DFT results

Task: estimate the HSE12 result for Co2NiPt2 in R3m, #160.
Answer: volume per atom 13.7 A^3/atom

Q: What does DFT (PBEsol) give for Mn3CoPtNi5 in Pm, #6?
A: The volume per atom is 11.6 A^3/atom.

Q: What does DFT (PBEsol) give for Pt2CuAl in P2/m (+1% uniaxial strain along [001])?
A: The calculated bandgap energy is 0.00 eV.

Task: estimate the r2SCAN meta-GGA result for BaBiBS4 in C2/m, #12.
Answer: volume per atom 25.5 A^3/atom
As measured, it has a volume of 24.76 Å³/atom (293 K, diffraction).

Q: What does r2SCAN+SOC give for MnPt9Au2 in P4/mmm (-0.75% biaxial strain in the (100) plane)?
A: The total magnetic moment per atom is 0.39 Bohr magnetons per atom.

Q: What does HSE06+D3 give for Hf4SnS9Se in P3m1, #156?
A: The calculated bandgap energy is 1.23 eV.

Q: What does HSE06 hybrid DFT give for LiSc2OsO6 in P21/c, #14?
A: The calculated bandgap energy is 1.90 eV.

Q: What does r2SCAN meta-GGA give for stannite Cu2HgSnSe4 in I-42m (-1.2% biaxial strain in the (001) plane)?
A: The a is 5.798 Å, the c-axis lattice parameter is 11.67 Å, the volumetric mass density is 6.454 g/cm^3, the mean NN distance is 2.466 Å, the shortest Hg nearest-neighbour distance is 2.679 Å and the maximum first-shell Hg–neighbour separation r_max is 2.679 Å.
When unstrained Cu2HgSnSe4 (tetragonal, I-42m) is measured, a = 5.825 Å and the density is 6.45 g/cm³.

Q: What does r2SCAN meta-GGA give for Hf2ZrTiO8 in P-42m, #111 (+0.5% biaxial strain in the (001) plane)?
A: The E(ε) − E(0) is 0.608 meV/atom and the avg. in-plane stress (+ = tension) is 2.345 GPa.

Q: What does PBEsol+SOC give for CsUAuTe3 in Cmcm (+2.4% biaxial strain in the (010) plane)?
A: The density of states within about 0.4 eV of the Fermi energy is 0.935 states/eV per atom, the largest single-site spin moment (m_max) is 1.755 μB and the max. abs. orbital moment on a single atom is 2.796 μB.

Q: What does HSE06+BSE give for AgTaO3 in C2/m (at 3 GPa)?
A: The binding energy E_b of the lowest-energy direct exciton is 0.555 eV and the n_BSE(589 nm) is 2.280.

Q: What does DFT-LDA give for CGa4Cl6O in R3m, #160?
A: The electron effective mass m* is 1.06 m₀.

Task: estimate the Hartree-Fock result for C17H22B10 in P-1, #2.
Answer: calculated bandgap energy 7.77 eV

Q: What does DFT-LDA give for HfTi2Te6 in P-31m, #162 (P-31m order with 33% unlike pairs) (remark: doubtful: it includes the strain energy of another functional's geometry)?
A: The energy relative to the P-31m ordering with 67% unlike pairs is -0.416 meV/atom.

Q: What does r2SCAN meta-GGA give for Pd2Ge in P4/nmm, #129 (+1.2% biaxial strain in the (001) plane)?
A: The a is 3.854 Å, the c-axis lattice parameter is 6.355 Å, the volumetric mass density is 10.05 g/cm^3, the mean NN distance is 2.443 Å, the shortest Pd nearest-neighbour distance is 2.401 Å and the maximum first-shell Pd–neighbour separation r_max is 3.014 Å.
Measurements on unstrained Pd2Ge (Fe2P type, P-62m) find a density of 10.69 g/cm³ (X-ray density).

Q: What does vdW-DF-cx give for TaNbS in P4mm, #99?
A: The density of states within about 0.2 eV of the Fermi energy is 0.575 states/eV per atom.

Task: estimate the HSE06 hybrid DFT result for Ga2SbP in Pmc21, #26 (on the lattice of Ga2AsP).
Answer: calculated bandgap energy 0.93 eV

Task: estimate the HSE06+D3(BJ) result for C10H12As2O8S2 in P-1, #2 (remark: doubtful: the cell isn't fully relaxed).
Answer: volume per atom 10.5 A^3/atom

Task: estimate the DFT (PBEsol) result for Cu3Pd3In2SnSb in Pm, #6 (+1% biaxial strain in the (001) plane).
Answer: density of states within about 0.2 eV of the Fermi energy 0.284 states/eV per atom and avg. in-plane stress (+ = tension) 1.835 GPa

Q: What does EV93 give for W3ZrS7Te in P3m1?
A: The density of states within about 0.4 eV of the Fermi energy is 0.164 states/eV per atom.

Task: estimate the DFT-LDA result for RuCoCuAl in P4mm, #99.
Answer: total magnetic moment per atom 0.36 Bohr magnetons per atom

Q: What does PET-OMat-S (machine-learned potential) give for CoMn in P-3m1, #164?
A: The arithmetic mean of the Voigt and Reuss shear moduli is 82.27 GPa, the Hill-averaged Young's modulus is 193.9 GPa, the elastic stiffness coefficient c11 is 231.0 GPa, the elastic stiffness coefficient c12 is 54.35 GPa, the elastic stiffness coefficient c13 is 29.05 GPa and the elastic stiffness coefficient c33 is 219.8 GPa.

Q: What does DFT (PBEsol) give for MnFe4Co2Pd in I4/mmm, #139?
A: The volume per atom is 11.8 A^3/atom.

Task: estimate the rSCAN result for Ba3SrGe2O6 in P-3m1 (+2% biaxial strain in the (10-10) plane, other dimensions held) (remark: doubtful).
Answer: electron effective mass m* 0.98 m₀